First-principles data

Crystal & Space group & System & Theory & Result & experimental value \\
\hline
WMoSSe3 & Cm & - & PBE+D3(BJ) & hole mass (harmonic mean over directions) 0.861 m_e; shear modulus (Hill average) 42.94 GPa; Young's modulus (Hill average) 103.4 GPa; Poisson's ratio (Hill average) 0.204 & - \\
GaP & P63mc & at the lattice parameters of GaAs & GW (G0W0@PBE) & theoretical band gap 1.6 eV & GaP (P63mc): band gap = 2.19 eV (nanostructure, film, 10 K, photoluminescence excitation) \\